Simulation summary

| Formula | Space group | System | Theory | Remark | Result | experiment |
|---|---|---|---|---|---|---|
| trigonal LuF3 | P-3m1 | -2.4% uniaxial strain along [0001] | DFT (PBE) | - | strain energy per atom 8.712 meV atom⁻¹; longitudinal stress in uniaxial tension (+) or compression (−) -8.155 GPa | - |
| wurtzite AlSb | - | +1% biaxial strain in the (11-20) plane, other dimensions held | HSE06@PBE | - | computed direct gap Eg,dir 1.533 eV | unstrained AlSb (F-43m): smallest direct gap 2.22 eV (300 K, optical) |
| ScGe2SbSe5 | - | sheet, +1.5% biaxial strain in its plane | DFT (PBEsol) | doubtful | conduction band minimum below the vacuum level 4.4 eV | - |
| TaCo2 | Fd-3m | +1% biaxial strain in the (111) plane, other dimensions held | DFT (PBEsol) | - | net magnetization 0.2 μ_B/atom | - |
| tetragonal La2YAlO6 | P4/mmm | - | DFT (PBE) | - | cell volume per atom 14 Å^3/atom | - |
| WHfSi2O8 | Imm2 | +2% biaxial strain in the (001) plane | r2SCAN meta-GGA | - | mean in-plane stress σ∥ (positive = tensile) 8.572 GPa | - |
| orthorhombic CoNiGeSi | Pmm2 | +2.4% uniaxial strain along [001] | DFT (PBE) | doubtful: it relaxed to a cell whose proportions differ from the given one's by over 8% | cell volume per atom 12 Å^3/atom | - |
| orthorhombic Al5As3Sb2 | Imm2 | on the lattice of Ga5As3Sb2 | PBE+D4 | - | computed energy gap 0.9 eV | - |
| BiSbIBr5 | - | isolated sheet, +2.25% biaxial strain in its plane | DFT (PBE) | - | average nearest-neighbor distance 2.882 Å; separation of the outermost nuclei along the surface normal 3.511 Å; distance from antimony to the closest atom in its first coordination shell 2.811 Å; longest Sb–neighbour distance in the first coordination sphere 3.066 Å | - |
| orthorhombic ZrSiO4 | Pmma | - | MACE-MPA-0 (machine-learned potential) | - | cell volume per atom 24 Å^3/atom | ZrSiO4 (I41/amd): volume 10.88 Å³/atom (diffraction) |
| hexagonal Mg3Sc | P63/mmc | - | DFT (PBE) | - | cell volume per atom 26 Å^3/atom | - |
| monoclinic Sn2PbSiO8 | C2 | - | HSE06@PBE | - | computed direct gap Eg,dir 2.404 eV | - |
| ZrTiTe4 | - | isolated sheet, +3% biaxial strain in its plane | DFT (PBEsol) | - | E_vac − EF 5.0 eV | - |
| tetragonal InGa2N3 | I-4m2 | -1% uniaxial strain along [001] | DFT-LDA | - | electron band mass 0.09 m0 | - |
| tetragonal RbMgScN2 | P-4m2 | - | B3LYP | - | computed direct gap Eg,dir 3.594 eV | - |
| orthorhombic NbOS | Cmmm | at 3 GPa | DFT-LDA | - | cell volume per atom 15 Å^3/atom | - |
| trigonal Ga2S2Se | P-3m1 | at 1 GPa | PBE+D3(BJ) | - | cell volume per atom 22 Å^3/atom | - |
| Mo2Ru3 | R-3m | - | PW91 | - | electronic DOS in a window of about ±0.2 eV centered on the Fermi energy 1.249 states/eV per atom | - |
| monoclinic H2PbFe2As2O10 | C2/m | spins alternating (110) planes | r2SCAN meta-GGA | - | net magnetization 0.0 μ_B/atom | - |
| rhombohedral SrCaPt3O8 | R3m | -1.6% uniaxial strain along [11-20] | DFT (PBE) | - | cell volume per atom 14 Å^3/atom | - |
| monoclinic Li2ZrO3 | C2/c | +0.5% biaxial strain in the (001) plane | rigid-ion Morse (force field) | - | cell volume per atom 10 Å^3/atom | - |
| rock-salt HfN | Fm-3m | - | DFT (PBEsol) | - | bulk elastic modulus 294 GPa | bulk modulus 306 GPa (rock salt, from single-crystal elastic constants) |
| monoclinic Hf3Zr3C2N2 | Pm | +0.8% biaxial strain in the (010) plane | DFT-LDA | - | unit-cell edge length a 5.663 Å; lattice parameter b 3.221 Å; lattice parameter c 8.055 Å; density 10.04 g/cm3; average nearest-neighbor distance 2.235 Å; distance from nitrogen to the closest atom in its first coordination shell 2.204 Å | - |
| monoclinic SnSi3Ge4 | Cm | Cm order with 46% unlike pairs | DFT (PBEsol) | doubtful: it includes the strain energy of another functional's geometry | E_rel (reference: Cm ordering, 42% unlike pairs) -6.445 meV atom⁻¹ | - |